DFT results

Compound & Symmetry & System & Method & Remark & Result & experiment \\
\hline
Pd$_9$CuZn$_2$ & P4/mmm, tetragonal & Ga atom occupying a Zn lattice site (Ga$_{\mathrm{Zn}}$), 1 in 8 & DFT-PBEsol & - & density of states within about 0.4 eV of the Fermi level 0.843 states/eV per atom & - \\
RhTeBr & P2$_1$/m, monoclinic & two-dimensional crystal, 4 layers & r²SCAN+rVV10 & - & ionization energy 5.96 eV & - \\
Rh$_3$S$_8$ & R$\bar{3}$, rhombohedral & - & DFT-PBEsol & - & density of states within about 0.4 eV of the Fermi level 0.363 states/eV per atom & - \\
W6Mo & I4/mmm & (001) surface, 11.0 Å film & DFT-PBEsol & - & work function 4.23 eV & - \\
H$_6$AsNO$_4$ & I$\bar{4}$2d, tetragonal & Si atom occupying an As lattice site (Si$_{\mathrm{As}}$), 1 in 4 & AM05 & - & net spin moment of the cell 1 μB & - \\
Pd$_7$Au & Fm$\bar{3}$m, cubic & Li atom occupying a Pd lattice site (Li$_{\mathrm{Pd}}$) (next to 2 Au and 10 Pd), 1 in 28 & DFT-r2SCAN & - & density of states within about 0.4 eV of the Fermi level 1.381 states/eV per atom & - \\
CaBi$_2$O$_4$ & C2/m, monoclinic & (001) slab, 18.3 Å film & HSE03 & - & electron affinity 3.24 eV & - \\
PbSnSTe & P21/m & (010) surface, 4.3 Å film & DFT (LDA) & - & electron affinity 3.81 eV & - \\
ordered Al$_2$Se$_{0.5}$S$_{2.5}$ & Cm, monoclinic & - & r²SCAN+D3(BJ) & - & bulk modulus 44 GPa & - \\
BaPb$_3$Se$_3$S & I4/mmm, tetragonal & - & DFT-HSE06 & - & density 6.998 g/cm³; mean distance to the nearest neighbour 3.040 Å; lattice constant a 6.266 Å; lattice constant c 24.85 Å; mean distance from S to its 6 nearest neighbours 3.105 Å; mean distance from Se to its 6 nearest neighbours 3.131 Å & - \\
ordered In$_{0.5}$Ga$_{0.5}$Se$_{0.75}$Te$_{0.25}$ & Pm, monoclinic & two-dimensional crystal, 2 layers & HSE06+D3 & doubtful & ionization energy 5.84 eV & - \\
TiAlNb$_2$C$_4$ & C2/m, monoclinic & (010) slab, 4.6 Å film & PET-OMat-S (machine-learned potential) & - & surface energy 2.94 J/m2 & - \\
WRh$_3$ & P6$_3$/mmc, hexagonal & Sr atom occupying a Rh lattice site (Sr$_{\mathrm{Rh}}$), 5.56% Sr & DFT-PBEsol & - & density of states within about 0.4 eV of the Fermi level 0.773 states/eV per atom & - \\
UCuSb$_2$ & P4/nmm, tetragonal & (100) slab, 6.4 Å film & DFT-PBEsol & - & work function 3.96 eV & - \\
gamma-Sr$_2$GeSe$_4$ & - & I atom occupying a Se lattice site (I$_{\mathrm{Se}}$) (3-fold site), 1 in 16 & vdW-DF2 & - & calculated widest gap near the Fermi level 1.098 eV; calculated gap between filled and empty levels 0.049 eV & undoped Sr2GeSe4 (Ama2): band gap = 2.0 eV (optical) \\
K$_2$Sr$_2$STe$_2$ & Immm, orthorhombic & - & DFT-r2SCAN & - & mean electron mass 0.28 m_e & - \\
Ag$_2$ZnCl$_4$ & I$\bar{4}$, tetragonal & neutral Ag on the Zn site (Ag$_{\mathrm{Zn}}$), 35-atom cell & RS-DDH & - & calculated widest gap near the Fermi level 3.201 eV; calculated gap between filled and empty levels 1.444 eV; net spin moment of the cell 1 μB; largest spin moment on one atom 0.288 μB & - \\
Zr3Ir2Cu & Cmmm & - & DFT-r2SCAN & - & density of states within about 0.4 eV of the Fermi level 0.631 states/eV per atom & - \\
AuAsO$_3$ & C2/m, monoclinic & (100) slab, 9.7 Å film & HISS+SOC & doubtful: it includes the strain energy of another functional's geometry & surface energy 0.54 J/m2 & - \\
InSbTe$_3$ & Pnma, orthorhombic & two-dimensional crystal, 2 layers & r²SCAN+D3(BJ) & - & ionization energy 5.10 eV & - \\
In$_3$PSb$_2$ & P$\bar{3}$m1, trigonal & neutral P on the Sb site (P$_{\mathrm{Sb}}$), 24-atom cell, from the pure elements & r²SCAN+SOC & doubtful: it includes the strain energy of another functional's geometry & defect formation energy 0.06 eV & - \\
NaCl-type MgTe & - & - & DFT-r2SCAN & - & lattice constant a 5.944 Å; density 4.804 g/cm³; mean distance to the nearest neighbour 2.972 Å; mean distance from Mg to its 6 nearest neighbours 2.972 Å & MgTe (wurtzite, P63mc): density = 3.86 g/cm³ (calculated density) \\
LaIrIn$_2$ & Cmcm, orthorhombic & (001) slab, 16.3 Å film & DFT-PBEsol & - & calculated band gap 0.00 eV & - \\
stannite Cu$_2$HgGeS$_4$ & - & P atom occupying a Hg lattice site (P$_{\mathrm{Hg}}$), 1 in 4 & DFT-r2SCAN & - & lattice constant a 5.551 Å; lattice constant c 10.34 Å; mean distance from the doped site to its 4 nearest neighbours 2.590 Å; change in volume per atom 0.073 % & - \\